{"compound": "tetragonal ordered Ba0.5Ca0.5WO4", "space_group": "I-4", "system": "at 10 GPa", "method": "PBE0@PBE", "computed bandgap energy [eV]": 6.7}
{"compound": "tetragonal HfGeO4", "space_group": "I-4m2", "method": "PBE", "shear modulus (VRH average) [GPa]": 58.97, "VRH Young's modulus [GPa]": 158.8, "C11 [GPa]": 302.0, "C12 [GPa]": 93.65, "C13 [GPa]": 129.1}
{"compound": "ZrTe2I2", "system": "two-dimensional crystal", "method": "LDA", "EA [eV]": 4.6}
{"compound": "rhombohedral Si2C3", "space_group": "R3m", "method": "LDA", "formation energy from the elements [eV atom⁻¹]": 0.4}
{"compound": "monoclinic Ga6Se5S", "space_group": "Cm", "method": "HSE06@PBE", "computed bandgap energy [eV]": 1.6}
{"compound": "MnIn2O4", "space_group": "Fd-3m", "system": "+0.75% biaxial strain in the (001) plane", "method": "PET-OMat-S (machine-learned potential)", "strain energy per atom [meV per atom]": 0.699, "avg. in-plane stress (+ = tension) [GPa]": 1.096}
{"compound": "MgO", "space_group": "Fm-3m", "method": "PBEsol+D3(BJ)", "effective mass of electrons [m0]": 0.34}
{"compound": "GeInSbTe4", "system": "sheet", "method": "PBE+rVV10L", "computed minimum vertical band gap [eV]": 0.734}
{"compound": "BaTiO3", "space_group": "Amm2", "method": "r2SCAN", "remark": "doubtful", "hole effective mass (harmonic mean over directions) [m0]": 1.206}
{"compound": "hexagonal Ti5Ge3", "space_group": "P63/mcm", "system": "ε_biax = +1% in the (0001) plane", "method": "LDA", "N(E) within ~0.4 eV of EF [states/eV per atom]": 0.731}
{"compound": "GaAl4P5", "space_group": "Imm2", "system": "+1% uniaxial strain along [010]", "method": "GFN1-xTB (tight binding)", "V/N [Å³ per atom]": 22}
{"compound": "tetragonal HfCrFe2", "space_group": "P4/mmm", "method": "r2SCAN", "remark": "without LO-TO splitting", "ω_max(Γ) [cm^-1]": 292}
{"compound": "trigonal ordered Sn0.25Si0.25Ge0.5", "space_group": "P3m1", "system": "-1.2% strain applied along the [11-20] axis", "method": "PET-MAD-S 1.6+D3(BJ) (machine-learned potential)", "strain energy per atom [meV per atom]": 0.992, "σ_uniaxial (tensile > 0) [GPa]": -1.072}
{"compound": "orthorhombic SrSnO3", "space_group": "Pnma", "method": "MACE-MPA-0+D3(BJ) (machine-learned potential)", "V/N [Å³ per atom]": 13, "experiment": "volume = 13.13 Å³/atom (diffraction)"}
{"compound": "trigonal ordered GaAs0.5Sb0.5", "space_group": "P3m1", "method": "PBEsol", "remark": "without LO-TO splitting", "ω_max(Γ) [cm^-1]": 250}
{"compound": "monoclinic ordered PdNiSi0.5Ge1.5", "space_group": "Pm", "system": "ε_biax = +2% in the (001) plane", "method": "PBEsol", "a-axis lattice constant [Å]": 5.611, "cell length b [Å]": 3.545, "lattice constant c [Å]": 5.796, "ρ [g/cm^3]": 8.301, "mean NN distance [Å]": 2.372, "d_min(Pd–first shell) [Å]": 2.446}
{"compound": "rhombohedral ordered Ga0.2Al0.8As", "space_group": "R3m", "system": "ε_biax = +2.4% in the (0001) plane", "method": "PBE", "V/N [Å³ per atom]": 24}
{"compound": "Li2ClBr", "space_group": "P3m1", "method": "PET-MAD-S 1.6 (machine-learned potential)", "V/N [Å³ per atom]": 23}
{"compound": "orthorhombic WTiSi2", "space_group": "Pmc21", "system": "-0.75% strain applied along the [010] axis", "method": "PET-OMat-S (machine-learned potential)", "V/N [Å³ per atom]": 14}
{"compound": "ordered GeS1.5Se0.5", "system": "two-dimensional crystal", "method": "HSE06@PBE", "remark": "doubtful", "EA [eV]": 5.5}
{"compound": "tetragonal HgBa2Ca2Fe3O8", "space_group": "P4/mmm", "method": "PBEsol", "computed bandgap energy [eV]": 0.0}
{"compound": "Li4CuAsF3", "space_group": "P6/mmm", "method": "PBEsol", "a-axis lattice constant [Å]": 5.163, "lattice constant c [Å]": 4.922, "ρ [g/cm^3]": 3.263, "mean NN distance [Å]": 1.987, "d_min(As–first shell) [Å]": 2.461, "d_max from As to its first coordination shell [Å]": 2.461}
{"compound": "orthorhombic CuSnO2", "space_group": "Pmm2", "method": "LDA", "remark": "doubtful: it includes the strain energy of another functional's geometry", "formation energy from the elements [eV atom⁻¹]": -0.9}
{"compound": "hexagonal ordered Si0.5Ge0.5", "space_group": "P63/mmc", "method": "r2SCAN", "bulk modulus B0 [GPa]": 82}
{"compound": "orthorhombic YMnGe", "space_group": "Pnma", "method": "PBE", "largest on-site spin moment [Bohr magnetons]": 3.240}
{"compound": "rhombohedral B7P3Sb4", "space_group": "R3m", "method": "PBEsol", "V/N [Å³ per atom]": 15}
{"compound": "monoclinic ordered Hf0.5Ti0.5N", "space_group": "C2/m", "system": "ε_biax = +0.8% in the (001) plane", "method": "MACE-MPA-0 (machine-learned potential)", "strain energy per atom [meV per atom]": 2.054, "avg. in-plane stress (+ = tension) [GPa]": 3.768}
{"compound": "tetragonal Ba2TiSnO6", "space_group": "P4/mmm", "method": "PBE+U", "remark": "doubtful", "hole effective mass (harmonic mean over directions) [m0]": 1.087}
{"compound": "orthorhombic KScZr2O6", "space_group": "Pmm2", "system": "at 6 GPa", "method": "PBEsol", "d_max from Zr to its first coordination shell [Å]": 2.082, "volume change [%]": -5.678}
{"compound": "orthorhombic PbCaTi2O6", "space_group": "Cmcm", "method": "revPBE", "remark": "doubtful", "effective mass of electrons [m0]": 0.72}
{"compound": "α-Co", "space_group": "P63/mmc", "method": "PET-OMat-S (machine-learned potential)", "V/N [Å³ per atom]": 11, "experiment": "volume = 11.08 Å³/atom (diffraction)"}
{"compound": "HfSi5C3Ge3", "space_group": "P3m1", "method": "PBEsol", "N(E) within ~0.4 eV of EF [states/eV per atom]": 0.288}